First-principles data

With r2SCAN+rVV10, we obtain for rock-salt FNa an effective isotropic shear modulus μ of 36.8 GPa, a Young's modulus of a randomly oriented polycrystal of 90.8 GPa, an orientation-averaged Poisson's ratio of 0.235, a c11 of 127 GPa, a c12 of 22.0 GPa and a c13 of 22.0 GPa. Experimentally, it has a shear modulus of 30.7 GPa, a Young's modulus of 76 GPa, a Poisson's ratio of 0.24 (cubic, 293 K, polycrystal average from single-crystal data), a C11 of 97.3 GPa (298 K, ultrasonic pulse superposition) and a C12 of 23.8 GPa (cubic, single crystal). With r²SCAN, we obtain for NiCr2O4 in Fd-3m an enthalpy of formation of -2.04 eV atom⁻¹. In the lab, NiCr2O4 (Fd-3m) shows a formation enthalpy of -1375.7 kJ/mol (cubic, 298 K). Calculations on pyrite-type OsS₂ (at the r2SCAN geometry) with CAM-B3LYP yield a calculated smallest direct gap of 3.68 eV. With PBE0, we obtain for EuGeK₂Se₅ in P2₁/c a lattice parameter a of 11.863 angstrom, a cell parameter along the b axis of 10.115 angstrom, a length of lattice vector c of 8.990 angstrom and a β of 91.13 degrees. Calculations on zinc-blende BeS in F-43m (at the r2SCAN geometry) with an optimally tuned hybrid yield a calculated smallest direct gap of 7.68 eV. With LDA, we obtain for Ce6Si4S17 in P-1 a lattice parameter a of 8.694 angstrom, a cell parameter along the b axis of 9.745 angstrom, a length of lattice vector c of 13.976 angstrom, a unit-cell parameter α of 81.91 degrees, a β of 86.91 degrees and a γ of 89.65 degrees. With vdW-DF3-opt2, we obtain for MnP-type AsCr (remark: in its own antiferromagnetic order) a net spin moment of 0.00 Bohr magnetons per atom. In experiments on AsCr (zincblende, F-43m), the saturation moment per atom is 1.5 μB (film, 300 K, epitaxial on GaAs(001), field in plane, SQUID magnetometry). Calculations on α-ZrSi in Pnma with RPBE yield an enthalpy of formation of -0.91 eV atom⁻¹. Measurements on ZrSi (Pnma) find a formation enthalpy of -0.802 eV/atom (FeB type, 298 K). Calculations on ThSi2-type BaGe₂ in I4₁/amd with PBE0 yield a calculated electronic band gap of 0.00 eV. When BaGe2 (orthorhombic, Pnma) is measured, the band gap is 1.0 eV. Calculations on Cu₂O₅S₂Sc₂Sr₃ in I4/mmm with r2SCAN+rVV10 yield a lattice parameter a of 4.058 angstrom and a length of lattice vector c of 25.732 angstrom. Measurements on it find a = 4.07, c = 26.02 Å (powder X-ray diffraction). With LAK, we obtain for BH₄Li in Pnma a calculated smallest direct gap of 7.53 eV. With LAK, we obtain for C40 CrSi₂ an enthalpy of formation of -0.08 eV atom⁻¹. Experimentally, CrSi2 (P6222) has a formation enthalpy of -23.1 kcal/mol (298 K). Calculations on hexagonal B₂Nb with HSEsol yield an enthalpy of formation of -0.84 eV atom⁻¹. In the lab, it shows a formation enthalpy of -198 kJ/mol, or -0.683 eV/atom (298 K, calorimetry). Calculations on europium gallium selenide (EuGa₂Se₄) in Fddd with r2SCANh yield an enthalpy of formation of -1.26 eV atom⁻¹. Calculations on NaAsSe2 in Pbca with B3LYP yield a calculated smallest direct gap of 2.26 eV. Experimentally, NaAsSe2 (gamma, monoclinic Pc) has a band gap of 1.87 eV (powder, 300 K, diffuse reflectance). With B3LYP, we obtain for 1T-S₂Zr (remark: it relaxed far from the starting structure) an electronic contribution to the dielectric constant of 4.53. In the lab, it shows an electronic permittivity of 9.23 (in the basal plane, infrared reflectivity). With r²SCAN, we obtain for cubic perovskite CaCl₃Cs in Pm-3m a cohesion energy of 3.95 eV atom⁻¹. Calculations on MgCu2-type Al₂Ce with revPBE+D3 yield a spin moment at the Ce site of 0.67 Bohr magnetons. Experiment gives Al2Ce (Fd-3m) an ordered moment of 0.63 μB (for Ce, average ordered moment, modulated structure). Calculations on orthorhombic PdSe₂ with HSE06 yield a V/N of 25.0 Å³ per atom. As measured, it has a volume of 21.20 Å³/atom (diffraction). With r²SCAN, we obtain for FeO₄S in Pnma a lattice parameter a of 8.713 angstrom, a cell parameter along the b axis of 6.782 angstrom and a length of lattice vector c of 4.798 angstrom. Experiment gives it a = 8.704, b = 6.801, c = 4.787 Å (293 K, diffraction, on the paper's own axes). With PBE+D3, we obtain for perovskite KCuF3 in I4/mcm a lattice parameter a of 5.871 angstrom and a length of lattice vector c of 7.903 angstrom. Experimentally, KCuF3 (I4/mcm) has a = 5.828, c = 7.822 Å (tetragonal distorted perovskite, 78 K). Calculations on barium manganese phosphide (BaMn₂P₂) in I4/mmm with revTPSS yield a lattice parameter a of 3.918 angstrom and a length of lattice vector c of 12.814 angstrom. As measured, it has a = 4.037, c = 13.061 Å. Calculations on KSbSe₂ in P-1 (using the r2SCAN-rVV10 relaxed structure) with HISS yield a calculated electronic band gap of 2.31 eV. Calculations on rock-salt EuTe in Fm-3m with PBEsol, Reuss's bound at 300 K, on the crystal relaxed again in that yield a B_0 of 37 GPa. Experiment gives it a bulk modulus of 35.7 GPa (77.6 K).